## Rb24Pb7SnF48 (P-1)
HSE06 results
computed electronic band gap: 2.19 eV

## BiAsTe3 (P21/m)
r2SCAN+rVV10 results
calculated density: 6.74 g/cm3
energy relative to competing phases: 58 meV atom⁻¹
atomization energy per atom: 2.70 eV per atom

## tetragonal Nb4 Ta1 W4 (I4/mmm, tetragonal)
r²SCAN results
calculated density: 14.04 g/cm3
energy relative to competing phases: 21 meV atom⁻¹
atomization energy per atom: 7.33 eV per atom
total density of states (TDOS) at EF: 0.77 per eV per atom

## Er4Ni3Si (Pmm2)
r²SCAN results
remark: 4f levels left out
computed electronic band gap: 0.00 eV

## triclinic Bi4 Mg1 O8 (P-1, triclinic)
r²SCAN results
modulus of rigidity (G): 43 GPa
elastic modulus (E): 111 GPa

## Sc16PdCu32Ga15 (Im-3m)
r²SCAN results
K0: 120 GPa

## rhombohedral ordered Mg0.5Cd0.5O (R-3m, rhombohedral)
r²SCAN results
K0: 154 GPa

## orthorhombic Sc3 Se1 (Cmcm, orthorhombic)
r2SCAN+rVV10 results
remark: the magnetic order is undecided
net magnetization: 0.00 Bohr magnetons per atom

## monoclinic N3 Sr1 W1 (C2/m, monoclinic)
r²SCAN results
atomic volume: 15.2 Å³/atom

## monoclinic P2 Pr3 (C2/m, monoclinic)
r2SCAN+D4 results
remark: 4f moments left out; the magnetic order is undecided
net magnetization: 0.10 Bohr magnetons per atom

## G-phase Mg6Ni16Si7
r²SCAN results
calculated density: 6.05 g/cm3
energy relative to competing phases: -59 meV atom⁻¹
atomization energy per atom: 4.58 eV per atom
total density of states (TDOS) at EF: 0.58 per eV per atom

## Fe2Co2Al (R-3m), (01-18) surface
r²SCAN results
γ_surf: 2.60 J m-2

## hexagonal Al1 Ni2 Tb1 (P63/mmc, hexagonal)
r²SCAN results
calculated density: 7.63 g/cm3
energy relative to competing phases: 6 meV atom⁻¹
total density of states (TDOS) at EF: 0.49 per eV per atom

## orthorhombic Al1 Fe1 Si2 (Cmcm, orthorhombic), tin dissolved at low concentration
r²SCAN results
solution energy of Sn: 1.61 eV
Sn solution enthalpy at saturation: 1.61 eV
lattice volume change per dissolved tin atom: 7.7 Å^3

## tetragonal Ga1 Pd9 Sn2 (I4mm, tetragonal)
MS2 results
net magnetization: 0.00 Bohr magnetons per atom

## kesterite Ag2ZnSnTe4
an optimally tuned hybrid (PBE-based) results
optimally tuned short-range exact-exchange fraction: 30.7 %
spread of the WF selected for tuning: 3.25 Å²

## trigonal Br3 La4 Se2 (P-3m1, trigonal)
r2SCAN+rVV10 results
calculated density: 5.81 g/cm3
energy relative to competing phases: 22 meV atom⁻¹
atomization energy per atom: 5.02 eV per atom
total density of states (TDOS) at EF: 0.54 per eV per atom

## Fe3Ni8 (Cmmm)
r²SCAN results
modulus of rigidity (G): 101 GPa
elastic modulus (E): 261 GPa

## ZnGeAsP (Cc)
HSE06 results
computed minimum direct band gap: 1.75 eV

## rhombohedral Co3 Fe1 Tb2 (01-12) (R-3m, rhombohedral)
r²SCAN results
γ_surf: 1.65 J m-2

## Sc2GeS (I41/amd), (100) surface
r2SCAN+rVV10 results
γ_surf: 0.95 J m-2

## tetragonal Mo4 Nb1 Ni4 P4 (I4/m, tetragonal)
r²SCAN results
atomic volume: 12.6 Å³/atom

## ZnNiAs2O7 (P21/c)
r2SCAN+U results
net magnetization: 0.00 Bohr magnetons per atom

## rhombohedral Cu7 Pu2 (R-3m, rhombohedral)
r²SCAN results
atomic volume: 15.4 Å³/atom

## SrCu16Hg7Ge8S32 (Cm)
r2SCANh results
computed electronic band gap: 1.12 eV

## Ag2HgGeTe2Se2 (C2), interstitial Ga
a hydrogen-like model (on r2SCAN+rVV10's band mass) results
remark: a hydrogen-like estimate
donor ionization energy: 0.01 eV

## orthorhombic Al19 Fe5 Y3 (Cmcm, orthorhombic)
r²SCAN results
calculated density: 3.97 g/cm3
energy relative to competing phases: 84 meV atom⁻¹
atomization energy per atom: 4.13 eV per atom
total density of states (TDOS) at EF: 0.46 per eV per atom

## monoclinic ordered Hf0.5Zr0.5O2 (P21/c, monoclinic), Li interstitial
r²SCAN results
partial atomic volume of a single added Li atom: 5.4 Å^3
Δμ_tot of the cell upon incorporation of a single Li atom: 0.00 μ_B

## orthorhombic As4 Pr1 Th3 (Cmmm, orthorhombic)
r2SCAN+rVV10 results
calculated density: 8.70 g/cm3
energy relative to competing phases: 1 meV atom⁻¹
total density of states (TDOS) at EF: 0.49 per eV per atom

## Cu3Au-type Zr3In
r²SCAN results
atomic volume: 22.3 Å³/atom
experimental value: volume 22.18 Å³/atom (diffraction)

## orthorhombic Ag3 Cs1 Er2 Te5 (Cmcm, orthorhombic)
r2SCAN+rVV10 results
calculated density: 7.06 g/cm3
energy relative to competing phases: -9 meV atom⁻¹

## rhombohedral As2 K4 Zn1 (R-3m, rhombohedral)
HSE06+D3 results
ΔHf: -0.50 eV per atom